First-principles data

K2SeBr3Cl3 (space group R-3m, #166), superlattice with 2/2 periodicity | PBE | calculated E_gap: 2.04 eV
Zr2SrBaO6 (space group P4/mmm, #123) | HSE06@PBE | calculated E_gap: 5.05 eV
CdZnS2 (space group Pmmn, #59), superlattice with 2/2 periodicity | PBE | calculated E_gap: 0.00 eV
GeSb2STe3, sheet, two layers, parallel, Te over Te | HSEsol (remark: doubtful: the step to a band edge, which was taken from another method's bands, may not hold here) | calculated E_gap: 0.00 eV
In2SbAs (space group P3m1, #156), superlattice with 1/1 periodicity | PBEsol0 | calculated E_gap: 0.65 eV [experimental value: InAs0.50Sb0.50 (alloy, zinc blende, F-43m): band gap 0.11 eV (film, 5 K, magneto-infrared transmission)]
Ba2TeSe (space group P4/nmm, #129), superlattice with 2/2 periodicity | PBEsol | calculated E_gap: 1.38 eV
Zn2TeS (space group Cm, #8) | HSE06@PBE | calculated E_gap: 1.77 eV [experimental value: ZnS0.5Te0.5 (alloy): band gap 2.36 eV]
FeCoPdNi (space group Pmmm) | LDA (VWN) | calculated E_gap: 0.00 eV
HfSeTe, 2D form, bilayer, parallel stacking, Te over Te | LDA | calculated E_gap: 0.00 eV
CdMgGe2As4 (space group P222_1, #17), superlattice with 2/2 periodicity | HSEsol | calculated E_gap: 0.90 eV
LaGaO3 (space group Pm-3m) | GW (G0W0 from PBE) | calculated E_gap: 4.57 eV [experimental value: LaGaO3 (Pnma): band gap 4.4 eV]
NiCuPt2Co2 (space group Pmm2, #25), superlattice with 1/1 periodicity | LDA | calculated E_gap: 0.00 eV